HSE06@PBE run on (100)-oriented tetragonal HfO2 surface, 16.2 Å thick layer finished: theoretical min. direct gap = 5.477 eV [expt.: bulk HfO2 (monoclinic, P21/c): smallest direct gap = 5.61 eV (powder, 300 K, diffuse reflectance)]
HSE06@PBE run on PbSnSSe (space group R3m), (11-20) surface, 4.2 Å film finished: theoretical min. direct gap = 2.017 eV